First-principles data

Compound & Space group & Theory & Remark & Result & observed \\
\hline
monoclinic MnScTiO$_4$ & C2/m & r2SCAN+U+rVV10 & - & max. atomic moment 4.05 Bohr magnetons; μ_0M_s 0.00 T; energy of the lowest non-ferromagnetic order relative to the ferromagnetic state -18.6 meV per magnetic atom & - \\
trigonal ThCu$_2$P$_2$ & P$\bar{3}$m1 & r2SCAN & the crystal is unstable & exothermicity of the O$_2$ uptake reaction 9.30 eV per molecule & - \\
W2KrTe4 & P-3m1 & Slack's formula on r2SCAN+rVV10's elastic constants & - & lattice thermal conductivity at 300 K from the Slack model 1.4 W m-1 K-1 & - \\
NaTl-type LiGa & - & PBE & - & cell volume per atom 15.3 Å3/atom & volume = 14.67 Å³/atom (diffraction) \\